Computed values

GLLB-SC run on trigonal ordered W0.5Mo0.5S2 in P-3m1, -3% isotropic strain within the (0001) plane finished: theoretical band gap = 1.33 eV [measured: unstrained W0.5Mo0.5S2 (alloy, P63/mmc): band gap 1.4 eV (photoluminescence at ambient conditions)]
PBE+D3(BJ) run on alpha-tin monoxide finished: lowest optical phonon frequency at Γ (imaginary shown as negative) = 111.0 1/cm
WC run on orthorhombic Sr2ScNbO6 in Amm2, +3% isotropic strain within the (010) plane finished: volume per atom = 13.8 Å³ per atom
GGA-PBEsol run on Pb3Se2Te in Immm finished: theoretical band gap = 0.20 eV